V6Ga2C in I4/mmm; optPBE-vdW; formation energy -0.3 eV/atom
NiSe2 in C2/m, +3.6% biaxial strain in the (001) plane, other dimensions held; BLYP; density of states within about 0.2 eV of the Fermi energy 0.576 states/eV per atom
CaLa3Pt2Si2 in Cm; r2SCAN; atomic volume 25 Å3/atom
Ta9Cu in Cmmm, at 1.5 GPa; r2SCAN; largest Ta–ligand distance in the first coordination shell 3.344 Å; volume change -0.750 %
Li2GeTe3 in P1; MACE-MPA-0 (machine-learned potential); ΔE vs. Imm2 order 25.75 meV/atom
TiNb3W3Al in R3, -0.75% uniaxial strain along [11-20]; MACE-MPA-0 (machine-learned potential); strain energy per atom 0.458 meV/atom; longitudinal stress in uniaxial tension (+) or compression (−) -1.159 GPa
RuAu2O5 in I4mm; rev-vdW-DF2; atomic volume 14 Å3/atom
MoPd5 in P-62m; PBEsol; atomic volume 15 Å3/atom
Au2CuPbTe4 in I-42m; PBEsol (remark: without LO-TO splitting); top zone-centre optical mode 188 cm⁻¹
L21 VNi2Al; rMS-RPBEl; formation energy -0.4 eV/atom
LaY3Ge2Mo2O16 in C2; r2SCAN; atomic volume 12 Å3/atom
Ti2Mo5 in I4/mmm; PBEsol (remark: without LO-TO splitting); top zone-centre optical mode 290 cm⁻¹
La4PTe3 in I4/mmm; PET-OMat-S (machine-learned potential); VRH shear modulus G 24.00 GPa; polycrystalline Young's modulus (Hill) 62.86 GPa; energy relative to the Cmmm phase 43.59 meV/atom; Poisson's ratio (Voigt–Reuss–Hill average) 0.310; vL (polycrystal) 3.753 km/s; polycrystalline transverse sound velocity 1.971 km/s
LaZnPO in R-3m; HSE06; calculated lowest direct bandgap 1.993 eV; hole effective mass (harmonic mean over directions) 0.397 m0 [measured: LaZnPO (P4/nmm): band gap 1.5 eV (approximate)]
Co2Si in Fm-3m; MACE-MPA-0 (machine-learned potential); atomic volume 12 Å3/atom [measured: Co2Si (Pnma): volume 10.89 Å³/atom (diffraction)]
BaSrBiSbO6 in F-43m; r2SCAN; formation energy -2.2 eV/atom
anatase (TiO2), -1.5% uniaxial strain along [100], other dimensions held; PBEsol; strong-absorption onset (α = 10 μm⁻¹) 3.117 eV; 589 nm refractive index 2.751; extinction coefficient k at 589 nm 0.000; 193 nm refractive index 2.123 [measured: unstrained TiO2 (anatase, I41/amd): refractive index 2.5 (visible light, approximate average value)]
MoSeTe in P-3m1; PBEsol+DMFT; largest long-lived d-shell local moment in the paramagnetic state 0.000 μ_B; maximum instantaneous local moment of a d shell 1.772 μ_B
HfTaMn2 in P4/mmm; r2SCAN; calculated bandgap 0.0 eV
La3Cu3Bi4 in I-43d; r2SCAN; lattice constant a 10.08 Å; ρ 9.357 g/cm3; ⟨dNN⟩ 2.888 Å; minimum first-shell distance around La 3.087 Å; largest La–ligand distance in the first coordination shell 3.528 Å [measured: a = 9.97 Å]
NbV2Ge2Si4 in Fmm2; HSE06; formation energy -0.3 eV/atom
Pd2Au8InSn in P-1; r2SCAN; atomic volume 18 Å3/atom
C8H8O2S2 in P-1; r2SCANh; calculated lowest direct bandgap 2.057 eV
YScRh2Te2 in P-4m2; LDA; formation energy -1.2 eV/atom